MgAuIn, (110) thin film, ~9 Å thick, outermost Au replaced by Cu; vdW-DF3-opt1; work function: 4.10 eV
A15 V3Pt (Pm-3n), Co substituting for V, 1 in 24; DFT-r2SCAN; ΔE_sub: 0.78 eV
Ag2C2N2TeS (Pmn21); DFT-r2SCAN; volumetric mass density: 3.838 g/cm^3; average nearest-neighbor distance ⟨dNN⟩: 1.600 Å; lattice parameter a: 4.519 Å; b lattice parameter: 7.215 Å; unit-cell parameter c: 11.34 Å; mean nearest-neighbor distance dNN(S): 1.650 Å
CaIr₂B₂, (010) thin film, ~9 Å thick, outermost Ca replaced by Sr; EV93; N(E) within ~0.2 eV of EF: 0.406 states/eV per atom
Pb₃SnS₄ (P2₁/m, No. 11), (010) surface, film thickness 4.1 Å; SCAN+rVV10 (remark: doubtful: it includes the strain energy of another functional's geometry); surface formation energy: 0.30 J/m2
IrPd₃ (I4/mmm, No. 139), (100) surface, film thickness 3.9 Å; DFT-HSE06; work function: 5.06 eV
Cr₇Se₈ (C2/m, No. 12), neutral Vac_{Se} (site 2 of 3), 30-atom host supercell; DFT-HSE06; total spin magnetic moment of the cell: 8.411 μB; highest spin magnetic moment among all atomic sites: 4.021 μB
chalcopyrite AgGaSe₂ (I-42d, No. 122), Ge_{Se}, 1 out of 16; r2SCAN+D3(BJ); calculated width of the largest electronic gap close to EF: 0.571 eV; calculated HOMO-LUMO gap: 0.571 eV [experiment: undoped AgGaSe2 (I-42d): band gap = 1.8 eV (powder, optical band gap)]
Zn₂OSe (I-42d, No. 122), (110) surface, film thickness 5.4 Å; DFT-HSE06; average nearest-neighbor distance ⟨dNN⟩: 2.033 Å; slab thickness between the outermost nuclei: 4.633 Å; shortest nearest-neighbor distance: 1.881 Å
Ag2In2S3Te (C2), As substituting for Te, 20% As; DFT-r2SCAN; calculated HOMO-LUMO gap: 0.117 eV
Na2AgAuTe2 (P-6m2), (11-20) surface, 9.3 Å film; DFT-HSE06; calculated energy gap: 2.76 eV
TiMoC₂ (R-3m, No. 166), vanadium-on-Mo substitution, 1 out of 7; PET-OMAD-S (machine-learned potential); ΔE_sub: -0.96 eV